crystal; space group; case; theory; remark; result; measured
SrGaSn; P63mc; -; LDA; -; bulk modulus B 47 GPa; -
calcium mercury titanium oxide Ca₃HgTi₄O₁₂; P4₂2₁2, no. 94; -; r²SCANh; -; "electronic contribution to the dielectric constant 5.36; lowest zone-centre optical mode frequency 63 cm-1; top of the phonon spectrum at Γ with the LO–TO correction applied 843 cm-1"; -
palladium cadmium arsenide PdCdAs; F4̄3m, no. 216; -; r2SCAN; -; computed Eg 0.00 eV; -
KCd2AlTe4; Pmn21; -; r2SCAN; -; bulk modulus B 28 GPa; -
barium palladium antimonide BaPd₄Sb₄; I4/m, no. 87; (100) surface plane; r2SCAN; -; E_vac − EF 4.30 eV; -
PbTiTeO₆; Pna2₁, no. 33; -; r2SCAN; -; bulk modulus B 137 GPa; -
2H-MoS₂; -; -; r²SCAN+rVV10; -; "density 4.90 g/cm^3; crystal binding energy relative to isolated atoms 5.04 eV/atom"; density 4.998 g/cm³ (molybdenite, 299 K), cohesive energy 5.18 eV per atom
lead bismuth telluride Pb₃Bi₂Te₆; Fddd, no. 70; (103) surface plane; r²SCAN+rVV10; -; surface energy σ 0.32 J m⁻²; -
VW2Si6; I4/mmm; -; r2SCAN; -; magnetization M 0.00 Bohr magnetons per atom; -
calcium lanthanum antimonide Ca₃LaSb₃; P2₁3, no. 198; -; HSEsol; -; "computed direct gap Eg^dir 1.24 eV; bandgap calculated with spin–orbit coupling (SOC) 0.97 eV; density 4.86 g/cm^3; signed distance to the hull of all other phases (positive above) -17 meV atom⁻¹"; -
(112̄0) CuBS₂ surface; R3c, no. 161; -; r2SCAN; perhaps lowered by a distortion; surface energy σ 0.17 J m⁻²; -
Ba2YMgSb3; P63/mmc; -; r2SCAN; -; ΔHf -1.14 eV/atom; -
NiCu₃Be₄ intermetallic; I4/mmm, no. 139; -; r2SCAN; -; ΔHf -0.19 eV/atom; -
barium gadolinium osmium oxide Ba₆Gd₂Os₃O₁₈; C2/m, no. 12; -; r2SCAN; the magnetic order is undecided; magnetization M 0.00 Bohr magnetons per atom; -
manganese aluminum germanide MnAlGe; I4mm, no. 107; no spin; r2SCAN; -; V/N 12.8 A^3/atom; MnAlGe (P4/nmm): volume 15.15 Å³/atom (diffraction)
palladium telluride PdTe₃; R3̄m, no. 166; -; r²SCAN+rVV10; -; "G 10 GPa; Young's modulus (Y) 29 GPa"; -
molybdenum rhenium boride MoRe₂B; Cmcm, no. 63; -; PBEsol; -; magnetization M 0.00 Bohr magnetons per atom; -
AlVS4; I222; -; r²SCAN+rVV10; -; V/N 24.4 A^3/atom; -
(110) MgGaAlGeAs₄ surface; I4̄, no. 82; -; r2SCAN; -; surface energy σ 0.73 J m⁻²; -
CuBO₂; I4̄2d, no. 122; temperature: 300; HSE06; -; component of the lattice thermal conductivity tensor along c at 300 K (DFT-HSE06, BTE) 9.31 W/(m K); -
Ta9W; P4/mmm; -; r2SCAN; -; "G 66 GPa; Young's modulus (Y) 179 GPa"; -
niobium oxide NbO₂; C2/m, no. 12; -; r²SCAN+rVV10; -; "density 6.02 g/cm^3; signed distance to the hull of all other phases (positive above) 7 meV atom⁻¹; crystal binding energy relative to isolated atoms 6.99 eV/atom; density of states at the Fermi level 0.01 per eV per atom"; NbO2 (tetragonal, I41/a): density 5.9 g/cm³ (theoretical density), cohesive energy 6.9272 eV per atom (0 K)
scandium magnesium boride ScMg₃B₈; P6/mmm, no. 191; -; phonons alone in PBEsol, at 300 K; -; electronic mean free path ℓ at T = 300 K 21.4 nm; -
Cu2MgSnSe4; I-4; -; r2SCAN; -; "a-axis lattice thermal conductivity at 300 K (r2SCAN, phonon BTE) 4.43 W/(m K); r2SCAN lattice thermal conductivity κL in the b direction at 300 K from the phonon Boltzmann equation 4.43 W/(m K); r2SCAN BTE lattice thermal conductivity along c at 300 K 4.67 W/(m K); phonon mean-free-path at a normalised accumulated thermal conductivity of 0.5 at 300 K (Peierls–Boltzmann equation, r²SCAN) 168.1 nm; average LTC at 300 K excluding isotope scattering, from r2SCAN Boltzmann transport calculations 4.56 W/(m K); fractional four-phonon contribution to the inverse lifetime of heat-carrying phonons at 300 K from Boltzmann transport theory at the r2SCAN level 16.2 %"; -
KBaBi intermetallic; F4̄3m, no. 216; temperature: 300; Boltzmann equation in r²SCAN; -; "average κL (r2SCAN, 300 K) 2.69 W/(m K); lowest directional κL at 300 K (r2SCAN, phonon BTE) 2.69 W/(m K); lattice thermal conductivity anisotropy ratio κ_max/κ_min at 300 K (BTE, r2SCAN) 1.00; mean ratio of phonon line width to phonon frequency at 300 K (DFT-BTE, r2SCAN) 1.87 %; relative coherence contribution to the lattice thermal conductivity at 300 K (BTE, r2SCAN) 1.24 %"; -
Ca2Sc2N3; R-3m; spin-orbit: if heavy; phonons alone in r²SCAN, at 300 K; -; "ρph(300 K) from r2SCAN with any SOC correction 6.11 μΩ-cm; r2SCAN electron mean free path at 300 K, including any spin-orbit correction 90.8 nm"; -
Mg5SiSb; P4/mmm; -; r2SCAN; -; V/N 22.3 A^3/atom; -
KAl3SnP4; P63mc; -; r²SCAN+rVV10; -; computed Eg 1.15 eV; -
Cu₂₁OTe₁₆; Pm, no. 6; wavelength: 633, thickness: 10; PBEsol, from the optical spectrum; -; ħω_p (Drude) 2.37 eV; -
Rb5NiO4; Pbca; -; r²SCAN+U; -; ΔHf -1.20 eV/atom; -
BiCu2O4; I41/a; gap: HSE06; r²SCAN+U with the gap of HSE06, with independent particles; -; "thickness for OD 3 at 193 nm 91 nm; thin-film refractive index (n) at λ = 193 nm 2.27; film k at 193 nm 1.15"; -
lutetium bismuth oxide LuBiO₃; R3̄, no. 148; -; HSE06; -; magnetization M 0.00 Bohr magnetons per atom; -